Within PBEsol, a neutral S vacancy in a sheet of Sb2SSeTe (35-atom cell) is found to have a calculated largest Eg near the Fermi energy of 0.457 eV and a calculated HOMO-LUMO gap of 0.260 eV. Within HSE06, a neutral Zn interstitial in MgCdZnO3 (Cm) (36-atom cell) is found to have a calculated largest Eg near the Fermi energy of 1.857 eV and a calculated HOMO-LUMO gap of 0.000 eV. When undoped NaNbO3 (Pbcm) is measured, the band gap is 3.4 eV (approximate typical value). A Ti_Nb center in N-phase sodium niobium oxide (1 of 8 replaced) was studied in rev-vdW-DF2+U, where its calculated largest Eg near the Fermi energy equals 2.499 eV and its calculated HOMO-LUMO gap equals 0.000 eV. In the lab, Ag3SbS3 (R3c) shows a band gap of 1.77 eV (single crystal, thermal gap from intrinsic conductivity, conductivity vs temperature). Within PBE0@PBE, pyrargyrite silver thioantimonite (R3c, No. 161) is found to have a calculated largest Eg near the Fermi energy of 1.858 eV and a calculated HOMO-LUMO gap of 1.858 eV. SnGe₃Se₄ (Pm, No. 6) was studied in HSE06@PBE, where its calculated largest Eg near the Fermi energy equals 1.040 eV and its calculated HOMO-LUMO gap equals 1.040 eV. A neutral V_In center (site 1 of 2) in In₂AlN₃ (P3m1, No. 156) (24-atom supercell) was studied in PBE0, where its calculated largest Eg near the Fermi energy equals 1.382 eV, its calculated HOMO-LUMO gap equals 1.382 eV, its net spin magnetic moment per cell equals 3 μB and its max. atomic spin moment ms equals 0.579 μB. SnGeSi₂O₈ (Cmm2, No. 35) was studied in HSE06@PBE, where its calculated largest Eg near the Fermi energy equals 4.373 eV and its calculated HOMO-LUMO gap equals 4.373 eV. Measurements on undoped PbSe (cubic, Fm-3m) find a band gap of 0.28 eV (298 K). Within AM05, a neutral Liᵢ center in rock-salt lead(II) selenide (Fm3̄m, No. 225) (32-atom supercell) is found to have a calculated largest Eg near the Fermi energy of 0.203 eV and a calculated HOMO-LUMO gap of 0.000 eV. In the lab, undoped CdS (P63mc) shows a band gap of 2.42 eV. A neutral Oᵢ center in cadmium sulphide (I4̄m2, No. 119) ((001)-oriented, in-plane biaxial strain of +2%, supercell size 32 atoms) was studied in HSE06, where its calculated largest Eg near the Fermi energy equals 1.782 eV and its calculated HOMO-LUMO gap equals 1.782 eV. In substituting for Zn (next to 1 S and 3 Se) in Zn2SSe (P3m1) (1 in 18) was studied in r2SCAN (remark: doubtful: the moment doesn't fit the electron count, so bands are partly filled on this k-mesh), where its calculated largest Eg near the Fermi energy equals 1.670 eV and its calculated HOMO-LUMO gap equals 0.000 eV. Hf₂ZrTiO₈ (P4̄2m, No. 111) was studied in HSEsol, where its calculated largest Eg near the Fermi energy equals 5.135 eV and its calculated HOMO-LUMO gap equals 5.135 eV. An As_S center in a sheet of germanium monosulfide (1 of 16 replaced) was studied in HSE03, where its calculated largest Eg near the Fermi energy equals 1.196 eV, its calculated HOMO-LUMO gap equals 0.000 eV and its max. atomic spin moment ms equals 0.131 μB.